Formula, Space group, System, experiment, Functional, Volume per atom [Å³ per atom]
tetragonal NaAgO, I4/mmm, -, volume = 17.43 Å³/atom (diffraction), PET-OMat-S (machine-learned potential), 17.8
AlBN2, P-4m2, -, -, PBE, 8.2
wurtzite ZnTe, P63mc, -, volume = 27.59 Å³/atom (diffraction), PBE, 29.5
rhombohedral InB4P5, R3m, -, -, LDA, 13.6
Ba3ZrSn2O9, P-3m1, -, -, PBEsol, 14.2
monoclinic Ta2MoVC4, C2/m, (001) plane strained biaxially by +2%, -, PBEsol, 10.6
W3Mo4, Fmmm, +1.6% biaxial strain in the (001) plane, -, CHGNet 0.3.0 (machine-learned potential), 16.2
monoclinic WMoO4, Cm, under 4 GPa pressure, -, rev-vdW-DF2, 10.8